Simulation summary

Formula & Space group & System & Theory & Result & observed \\
\hline
Ta2O5 & Pbam & - & vdW-DF2 & V/N 17.4 Å³ per atom & Ta2O5 (Pmmm): volume = 12.73 Å³/atom (diffraction) \\
MgO & - & at a pressure of 1.5 GPa & PET-OMat-S (machine-learned potential) & V/N 9.5 Å³ per atom & MgO (Fm-3m) at ambient pressure: volume = 9.34 Å³/atom (diffraction) \\
Sr4Bi2O & #139 & - & SevenNet-l3i5+D3(BJ) (machine-learned potential) & V/N 31.1 Å³ per atom & - \\
ZrTiSi2 & #31 & uniaxial strain ε = -3% along [010] & r2SCAN & longest center-to-vertex distance in the Ti coordination polyhedron 2.759 angstrom; avg. transverse strain εT 0.832 % & - \\
Hf4ZnSi & I422 & +2% uniaxial strain along [110] & PET-OMAD-S (machine-learned potential) & V/N 18.7 Å³ per atom & - \\
wurtzite MgTe & - & (0001) in-plane biaxial strain of -1.5% & PBE & average electron effective mass 0.17 mₑ & - \\
SiGe & #156 & at a pressure of 4 GPa & PBEsol & V/N 20.5 Å³ per atom & - \\
GeSiO4 & #65 & +1% biaxial strain in (100), no Poisson relaxation & PBE & average nearest-neighbour interatomic distance 1.833 angstrom; shortest bond length from O to its first coordination sphere 1.824 angstrom; longest center-to-vertex distance in the O coordination polyhedron 1.979 angstrom & - \\